| Crystal | Symmetry | Case | Theory | Result | observed |
|---|---|---|---|---|---|
| strontium zirconium oxide SrZrO₃ | P4/mbm, #127 | - | DFT-PBEsol | transverse sound velocity vt of the polycrystalline aggregate 4.165 km/s; elastic-constant Debye temperature TD 574.4 K | - |
| strontium zirconium lead oxide Sr₂ZrPbO₆ | Amm2, #38 | - | SevenNet-0+D3(BJ) (machine-learned potential) | average volume per atom 15.1 Å³/atom | - |
| tin strontium titanium oxide SnSrTi₂O₆ | Amm2, #38 | - | DFT-r2SCAN | average volume per atom 12.4 Å³/atom | - |
| tungsten molybdenum selenide WMoSe₄ | Pmmn, #59 | biaxially strained by +1% in the (010) plane | PBE+D3(BJ) | calculated energy gap 0.77 eV | Mo0.5W0.5Se2 (monolayer, P63/mmc): optical gap 1.65 eV (monolayer, 12 K, photoluminescence) |